crystal, symmetry, system, method, remark, top optical phonon [cm-1], experimental value
Al3P2As, Imm2, -, PET-OMat-S (machine-learned potential), without LO-TO splitting, 424, -
TaAs2, C2/m, -, PET-OMAD-S+D3(BJ) (machine-learned potential), without LO-TO splitting, 285, "highest zone-centre phonon 286.3 cm⁻¹ (monoclinic, single crystal, 10 K, polarized Raman scattering)"
TiMo, Cmmm, -2.4% uniaxial strain along [010], DFT (PBE), without LO-TO splitting, 231, -
RuPdZn2, Pmm2, -, DFT (LDA), without LO-TO splitting, 269, -
CsSnI2Br perovskite, P4/mmm, +0.75% uniaxial strain along [100], PET-MAD-S 1.6 (machine-learned potential), without LO-TO splitting, 55, -
PbSnSTe, R3m, at 2 GPa, PET-OMAD-S (machine-learned potential), without LO-TO splitting, 174, -
GeSi7, Amm2, -, DFT (PBEsol), without LO-TO splitting, 501, -
Ta3Mo3C4Si2, P-3m1, -, SevenNet-l3i5 (machine-learned potential), without LO-TO splitting, 567, -